formula	space group	system	theory	remark	result	experiment
Ga2Al2N3Sb	Pm	-	DFT (r2SCAN)	-	density of states within about 0.2 eV of the Fermi energy 0.088 states/eV per atom	-
NbMo	Cmmm	-3% biaxial strain in the (001) plane, other dimensions held	SCAN	-	density of states within about 0.2 eV of the Fermi energy 0.539 states/eV per atom; mean magnitude of the group velocity on the Fermi surface 8.681 10⁵ m/s; E_strain 50.04 meV atom⁻¹; mean in-plane stress (negative in compression) -17.18 GPa	-
WReSe4	P-6m2	at 2 GPa	r2SCAN+rVV10	-	density of states within about 0.2 eV of the Fermi energy 0.505 states/eV per atom	-
CuGa2SiN4	P-6m2	-	DFT-PBE	-	density of states within about 0.2 eV of the Fermi energy 0.166 states/eV per atom	-
MnBi	P6_3/mmc	under biaxial strain of -1.2% in the (0001) plane	DFT (r2SCAN)	-	density of states within about 0.2 eV of the Fermi energy 0.395 states/eV per atom; mean magnitude of the group velocity on the Fermi surface 5.952 10⁵ m/s; spin polarization near the Fermi level -2.43 %; highest spin moment of any atom 3.777 μ_B	unstrained MnBi (P63/mmc): ordered moment 3.5 μB (single crystal, for Mn, 300 K, single-crystal neutron diffraction)
TiPt2Se6	P-3m1	-	GFN1-xTB (tight binding)	-	density of states within about 0.2 eV of the Fermi energy 0.813 states/eV per atom	-
TaMoSe2S2	-	nanosheet	DFT (r2SCAN)	-	density of states within about 0.2 eV of the Fermi energy 0.437 states/eV per atom	-
Sn2CdTe3	P-3m1	-	DFT-PBEsol	doubtful	density of states within about 0.2 eV of the Fermi energy 0.100 states/eV per atom	-
IrNi3Si4	Pm	-	RPBE	-	density of states within about 0.2 eV of the Fermi energy 0.275 states/eV per atom	-
ZrVTi2Si4	Pmm2	-	DFT-PBE	-	density of states within about 0.2 eV of the Fermi energy 0.574 states/eV per atom	-
Ag2In	Cm	under biaxial strain of +1.2% in the (001) plane	DFT (r2SCAN)	-	density of states within about 0.2 eV of the Fermi energy 0.227 states/eV per atom; E_strain 2.168 meV atom⁻¹; mean in-plane stress (negative in compression) 1.383 GPa	-
TiS	P6_3/mmc	under uniaxial strain of +0.5% in the [0001] direction	optB88-vdW	-	density of states within about 0.2 eV of the Fermi energy 0.611 states/eV per atom; mean magnitude of the group velocity on the Fermi surface 2.607 10⁵ m/s	-
Ge2Ga2Te5	P-3m1	-	optB88-vdW	doubtful	density of states within about 0.2 eV of the Fermi energy 0.424 states/eV per atom	-
TaSn2Se6	P-3m1	under biaxial strain of +1% in the (0001) plane	PBE+D3(BJ)	-	density of states within about 0.2 eV of the Fermi energy 0.279 states/eV per atom; E_strain 2.018 meV atom⁻¹; mean in-plane stress (negative in compression) 1.303 GPa	-
NbWS2Se2	-	nanosheet, both in-plane lattice constants changed by -1.5%	DFT-PBEsol	-	density of states within about 0.2 eV of the Fermi energy 0.594 states/eV per atom; E_strain 7.183 meV atom⁻¹; avg. in-plane σ_2D (tension > 0) -2.346 N/m	-
NbWSSe3	P3m1	under biaxial strain of +0.5% in the (0001) plane	PBE+D3(BJ)	-	density of states within about 0.2 eV of the Fermi energy 0.453 states/eV per atom	-
HgZnBiBr	P3m1	constrained to the HgZnBiI lattice	DFT-PBE	-	density of states within about 0.2 eV of the Fermi energy 0.219 states/eV per atom; mean magnitude of the group velocity on the Fermi surface 3.233 10⁵ m/s	-
TaWRu6	P4/mmm	-	TPSS	-	density of states within about 0.2 eV of the Fermi energy 1.035 states/eV per atom	-
L12 PdAu3	Pm-3m	+1.5% uniaxial strain along [001]	DFT-PBEsol	doubtful	density of states within about 0.2 eV of the Fermi energy 0.321 states/eV per atom	-
MoReS2Se2	P-6m2	under biaxial strain of +3.6% in the (0001) plane	DFT (r2SCAN)	-	density of states within about 0.2 eV of the Fermi energy 0.611 states/eV per atom	-
ordered Ta0.5Nb0.5W2.5Mo0.5	R3m	under biaxial strain of -0.8% in the (0001) plane	DFT (r2SCAN)	doubtful	density of states within about 0.2 eV of the Fermi energy 0.361 states/eV per atom	-
SnCuPF	P4/mmm	-	DFT-PBEsol	-	density of states within about 0.2 eV of the Fermi energy 0.144 states/eV per atom	-
ordered PdSe0.5Te0.5	P-6m2	under biaxial strain of +1% in the (11-20) plane	DFT-PBE	-	density of states within about 0.2 eV of the Fermi energy 0.545 states/eV per atom; E_strain 0.850 meV atom⁻¹; mean in-plane stress (negative in compression) 0.708 GPa	-
TiPtNi2Si4	Pm	on the lattice of ZrPtNi2Si4	SCAN	-	density of states within about 0.2 eV of the Fermi energy 0.448 states/eV per atom	-